First-principles data

According to DFT-PBE, Mg3Zn5Te8 [Pm] has a harmonic average of the effective mass of holes over crystal directions of 0.290 m_0.
According to DFT-PBE, rutile VO2 [P42/mnm] (spins ferromagnetic) has a formation enthalpy of -2.4 eV/atom. In the lab, VO2 (tetragonal, P42/mnm) shows a formation enthalpy of -713 kJ/mol, or -2.46 eV/atom.
At the DFT-PBE level, Al<sub>2</sub>O<sub>4</sub>Zn spinel (-1.5% biaxial strain in the (001) plane) shows a static dielectric constant of 9. As measured, unstrained Al2O4Zn (Fd-3m) has a static permittivity of 8.5 (microwave dielectric measurement).
At the PBE+D3(BJ) level, ordered WSe<sub>1.25</sub>Te<sub>0.75</sub> [P3m1, No. 156] (-2.25% uniaxial strain along [1-100]) shows a cell length c of 26.40 angstrom, a volumetric mass density of 9.919 g/cm³, a mean nearest-neighbor separation of 2.572 angstrom, a minimum distance from W to its nearest neighbors of 2.527 angstrom, a d<sub>max</sub> from W to its first coordination shell of 2.715 angstrom and a mean transverse normal strain of 0.382 %.
According to HSEsol, CdS<sub>6</sub>Sn<sub>5</sub> [Pm, No. 6] (-0.75% biaxial strain in the (010) plane) has a computed minimum direct band gap of 1.183 eV.
According to DFT-PBE, a 2D sheet of BiScSeTe<sub>2</sub> (+2.4% uniaxial strain along a shortest lattice vector) has a valence band maximum below the vacuum level of 5.4 eV.
According to DFT-PBEsol, a 2D sheet of Cr<sub>2</sub>GeI<sub>2</sub>Pb (+1% biaxial strain in its plane) has a magnetization M of 1.4 μB/atom.
At the DFT-PBEsol level, AlIn<sub>2</sub>N<sub>6</sub>Sc<sub>3</sub> [P3m1, No. 156] shows a volume of 11 A^3/atom.